{"compound": "CdZn3SeTe3", "space_group": "#38", "method": "HSE06", "lattice parameter along the a axis [angstrom]": 4.350, "b-axis length [angstrom]": 8.669, "lattice parameter c [angstrom]": 12.30, "calculated density [g/cc]": 5.516, "nearest-neighbor distance averaged over all atoms [angstrom]": 2.592, "mean Te–neighbor distance (4 nearest neighbors) [angstrom]": 2.688}
{"compound": "Na", "space_group": "#229", "system": "-1.5% biaxial strain in the (111) plane", "experiment": "unstrained Na (bcc, Im-3m): a = 4.291 Å", "method": "r²SCAN", "lattice parameter along the a axis [angstrom]": 4.200, "nearest-neighbor distance averaged over all atoms [angstrom]": 3.615, "shortest bond length from Na to its first coordination sphere [angstrom]": 3.615}
{"compound": "Pb3Sn3S2Se4", "space_group": "#164", "system": "+2.25% uniaxial strain along [1-100]", "method": "r²SCAN", "lattice parameter along the a axis [angstrom]": 4.330, "lattice parameter c [angstrom]": 20.73, "calculated density [g/cc]": 6.791, "nearest-neighbor distance averaged over all atoms [angstrom]": 2.999, "shortest bond length from Pb to its first coordination sphere [angstrom]": 2.985, "maximum first-shell bond length around lead [angstrom]": 3.091}
{"compound": "1T-TaTe2", "space_group": "#164", "experiment": "TaTe2 (P-3m1): a = 3.7 Å (film, 1 layer, RHEED at room temperature); TaTe2 (monoclinic, C2/m): density 9.4 g/cm³ (298 K)", "method": "r2SCAN+D3(BJ)", "lattice parameter along the a axis [angstrom]": 3.694, "lattice parameter c [angstrom]": 6.907, "calculated density [g/cc]": 8.874, "nearest-neighbor distance averaged over all atoms [angstrom]": 2.788, "mean Te–neighbor distance (3 nearest neighbors) [angstrom]": 2.788}
{"compound": "Mo2ReSSe5", "space_group": "#8", "method": "r2SCAN+D3(BJ)", "lattice parameter along the a axis [angstrom]": 5.673, "b-axis length [angstrom]": 9.792, "lattice parameter c [angstrom]": 6.686, "calculated density [g/cc]": 7.489, "nearest-neighbor distance averaged over all atoms [angstrom]": 2.454, "conventional unit-cell parameter β [deg]": 106.0}
{"compound": "HP1-SiS2", "system": "+2.4% uniaxial strain along [010]", "experiment": "unstrained SiS2 (orthorhombic, Ibam): density 2.02 g/cm³", "method": "HSE06+D3", "lattice parameter along the a axis [angstrom]": 6.295, "b-axis length [angstrom]": 8.084, "lattice parameter c [angstrom]": 5.823, "calculated density [g/cc]": 2.118, "nearest-neighbor distance averaged over all atoms [angstrom]": 2.123, "shortest bond length from Si to its first coordination sphere [angstrom]": 2.121}
{"compound": "Hg4SSeTe2", "space_group": "R-3m", "system": "at 1.5 GPa", "method": "r²SCAN", "lattice parameter along the a axis [angstrom]": 4.101, "lattice parameter c [angstrom]": 40.71, "calculated density [g/cc]": 9.820, "nearest-neighbor distance averaged over all atoms [angstrom]": 2.876, "average nearest-neighbor distance at the 6-coordinate Hg site [angstrom]": 2.915}
{"compound": "BeSO4", "space_group": "I-4", "system": "at 3 GPa", "experiment": "BeSO4 (tetragonal, I-4) at ambient pressure: a = 4.493, c = 6.894 Å, density 2.443 g/cm³", "method": "PBEsol", "lattice parameter along the a axis [angstrom]": 4.339, "lattice parameter c [angstrom]": 6.915, "calculated density [g/cc]": 2.680, "nearest-neighbor distance averaged over all atoms [angstrom]": 1.502, "shortest bond length from O to its first coordination sphere [angstrom]": 1.480, "maximum first-shell bond length around oxygen [angstrom]": 1.612}
{"compound": "sodium bismuth indium selenide Na2BiInSe4", "space_group": "#10", "method": "r²SCAN", "lattice parameter along the a axis [angstrom]": 7.121, "b-axis length [angstrom]": 4.097, "lattice parameter c [angstrom]": 7.400, "calculated density [g/cc]": 5.565, "nearest-neighbor distance averaged over all atoms [angstrom]": 2.879, "conventional unit-cell parameter β [deg]": 108.6}
{"compound": "PbSi3CGe3", "space_group": "#25", "system": "+2.4% biaxial strain in the (100) plane", "method": "r²SCAN", "lattice parameter along the a axis [angstrom]": 3.853, "b-axis length [angstrom]": 7.809, "lattice parameter c [angstrom]": 5.616, "calculated density [g/cc]": 5.123, "nearest-neighbor distance averaged over all atoms [angstrom]": 2.211, "shortest bond length from C to its first coordination sphere [angstrom]": 1.921}
{"compound": "NbCoSi", "space_group": "P4/nmm", "method": "r²SCAN", "lattice parameter along the a axis [angstrom]": 3.595, "lattice parameter c [angstrom]": 6.199, "calculated density [g/cc]": 7.457, "nearest-neighbor distance averaged over all atoms [angstrom]": 2.402}
{"compound": "intermetallic Sc6CuAuIn4", "space_group": "#139", "system": "-3% biaxial strain in the (001) plane", "method": "r²SCAN", "lattice parameter along the a axis [angstrom]": 4.576, "lattice parameter c [angstrom]": 23.66, "calculated density [g/cc]": 6.633, "nearest-neighbor distance averaged over all atoms [angstrom]": 2.977, "shortest bond length from Sc to its first coordination sphere [angstrom]": 2.851, "maximum first-shell bond length around scandium [angstrom]": 3.401}